Calculations on LaBiAl<sub>2</sub>O<sub>6</sub> (I-42m, tetragonal) ((001)-plane biaxial strain: -1.5%) with DFT-PBE yield a cell volume per atom of 10.9 Å3/atom.
As measured, unstrained SiC (P63mc) has a volume of 10.34 Å³/atom (diffraction). With DFT-PBE, we obtain for 2H-SiC (P63mc) (-2% biaxial strain in the (0001) plane) a cell volume per atom of 10.1 Å3/atom.
Experimentally, unstrained C (Fd-3m) has a volume of 5.67 Å³/atom (diffraction). Calculations on C (R-3m) (-1% uniaxial strain along [11-20]) with rVV10 yield a cell volume per atom of 9.0 Å3/atom.
In the lab, Cu2CdSnSe4 (I-42m) shows a volume of 24.26 Å³/atom (diffraction). With SevenNet-l3i5 (machine-learned potential), we obtain for stannite-type Cu<sub>2</sub>CdSnSe<sub>4</sub> a cell volume per atom of 25.4 Å3/atom.